Within r²SCAN+rVV10, Ra4TeSe3 (space group Pmmm) is found to have a b-axis hole mass m_h,b of 0.36 m₀, a hole mass along the a-axis of 2.0 m₀ and an effective mass of holes in the c direction of 2.8 m₀.
HfVPt6 (space group P4/mmm) was studied in DFT (r2SCAN), where its distance between nearest platinum atoms equals 2.77 Å, its distance between the nearest vanadium and platinum atoms equals 2.77 Å and its distance between the nearest hafnium and platinum atoms equals 2.80 Å.
Ag5Sr6 (space group Immm, No. 71) was studied in DFT (r2SCAN), where its volume-normalized absorption cross section of a small nanosphere in water (400–700 nm) equals 43 μm²/μm³ and its volume-normalized absorption cross section of a small nanosphere in water (700–1350 nm) equals 9.2 μm²/μm³.
Within DFT (r2SCAN), Ag3Pd6Ge (space group P2_1/m, No. 11) is found to have a (ρλ)_max (worst transport axis) of 17.7 ×10⁻¹⁶ Ω m².
Mg3InAl (space group Pnma) was studied in DFT (r2SCAN), where its heat of formation equals -0.1 eV atom⁻¹.
Bi2SnPd6 (space group I4mm, No. 107) was studied in DFT (r2SCAN), where its n(Bi 6s) per atom summed over filled states equals 1.8, its centre of gravity of the occupied Bi 6s states with respect to the Fermi energy equals -11.10 eV, its n(Bi 6p) per atom summed over filled states equals 3.1 and its centre of gravity of the occupied Bi 6p states with respect to the Fermi energy equals -3.20 eV.
NiP2O7 (space group C2) was studied in r²SCAN+U shifted to the HSE06 gap, where its calculated absorption onset energy minus bandgap equals 0.02 eV, its direct optical absorption onset E_onset at 10 μm⁻¹ equals 1.44 eV, its direct absorption coefficient at 589 nm equals 37 per μm and its theoretical maximum power conversion efficiency of a 0.5 μm thick solar cell from direct absorption equals 32.9 %.
GaCdSbO5 (space group C2/c, No. 15) was studied in r²SCAN shifted to the HSE06 gap, where its principal index of refraction at λ = 589 nm with vibration direction 10° from c equals 1.91, its RI at 589 nm (almost normal to the bc plane) equals 1.94 and its refractive index at 589 nm for light polarized along b equals 1.95.
Ca2LaAu2 (space group P21/m) was studied in DFT (r2SCAN), where its volume-normalized absorption cross section of a small nanosphere in water (400–700 nm) equals 37 μm²/μm³ and its volume-normalized absorption cross section of a small nanosphere in water (700–1350 nm) equals 6.0 μm²/μm³.
C14H15NO (space group P-1) was studied in r²SCAN+rVV10, where its main component V_zz of the EFG tensor at O equals 14.2 ×10²¹ V/m², its quadrupole asymmetry parameter for oxygen equals 0.16, its O quadrupolar coupling constant C_Q (absolute value) equals 8.76 MHz, its highest ν_NQR(O) equals 2.62 MHz, its main component V_zz of the EFG tensor at N equals -11.9 ×10²¹ V/m² and its quadrupole asymmetry parameter for nitrogen equals 0.10.
RhGe4P4 (space group P1, No. 1) was studied in DFT (r2SCAN), where its n(P 3p) per atom summed over filled states equals 3.5 and its centre of gravity of the occupied P 3p states with respect to the Fermi energy equals -5.07 eV.
Within DFT (r2SCAN), Cs2CuSe2O6 (space group C2/m, No. 12) is found to have a conduction-band effective mass of 16.00 m₀.
Sc3CoNi8 (space group R3m) was studied in DFT (r2SCAN), where its mean atomic volume equals 13 Å3/atom.
Within GW (G0W0@r²SCAN), CeLi8O6 (space group R-3, No. 148) is found to have a VBM quasiparticle weight Z of 0.75 and a quasiparticle renormalization factor Z at the CBM of 0.62.
Ni3MgCaB (space group P6/mmm, No. 191) was studied in DFT (r2SCAN), where its n(Ni 3d) per atom summed over filled states equals 8.9, its centre of gravity of the occupied Ni 3d states with respect to the Fermi energy equals -2.07 eV, its n(B 2p) per atom summed over filled states equals 2.9 and its centre of gravity of the occupied B 2p states with respect to the Fermi energy equals -4.27 eV.
Zn2Na3SbO6 (space group C2/m, No. 12) was studied in DFT (r2SCAN), where its r2SCAN-calculated gap in the absence of spin-orbit effects equals 2.84 eV.
AlRuTi2 (space group P4/mmm, No. 123) was studied in DFT (r2SCAN), where its absorptive part ε_2 of the interband dielectric function averaged from 800 to 2500 nm equals 36.
PtNi6V (space group P-6m2, No. 187) was studied in DFT (r2SCAN), where its n(V 3d) per atom summed over filled states equals 3.9, its centre of gravity of the occupied V 3d states with respect to the Fermi energy equals -2.60 eV, its n(Ni 3d) per atom summed over filled states equals 8.8, its centre of gravity of the occupied Ni 3d states with respect to the Fermi energy equals -2.11 eV, its n(Pt 5d) per atom summed over filled states equals 9.0 and its centre of gravity of the occupied Pt 5d states with respect to the Fermi energy equals -4.35 eV.
Within DFT (r2SCAN), HfPdAgZn (space group F-43m) is found to have a n(Zn 3d) per atom summed over filled states of 10 and a centre of gravity of the occupied Zn 3d states with respect to the Fermi energy of -7.36 eV.
ordered Hf0.5Zr0.5S3 (space group Pm, No. 6) was studied in r²SCAN+rVV10, where its Bader volume averaged over Hf sites equals 11.9 Å^3, its Bader volume averaged over Zr sites equals 12.1 Å^3 and its Bader volume averaged over S sites equals 23.6 Å^3.
Within DFT (r2SCAN), Zn3Ir2Ca3 (space group Cmcm, No. 63) is found to have an intraband plasma frequency of 2.99 eV, an rms Fermi velocity ⟨v_F²⟩^(1/2) of 4.59 ×10⁵ m/s, a ρ_0λ product of 27.7 ×10⁻¹⁶ Ω m², a lowest Drude plasma frequency of 2.49 eV, a maximum plasma frequency of 3.44 eV and a ρ × λ (best axis) of 24.4 ×10⁻¹⁶ Ω m².
Within DFT (r2SCAN), B33 NiTi (space group Cmcm, No. 63) is found to have a (ρλ)_max (worst transport axis) of 28.9 ×10⁻¹⁶ Ω m².
Within DFT (r2SCAN), Zn11PdHf (space group C2/m, No. 12) is found to have a mean atomic volume of 15 Å3/atom.
Cs2NaFeC6N6 (space group P2_1/c, No. 14) was studied in DFT (r2SCAN), where its mean atomic volume equals 20 Å3/atom. In the lab, it shows a volume of 19.83 Å³/atom (diffraction).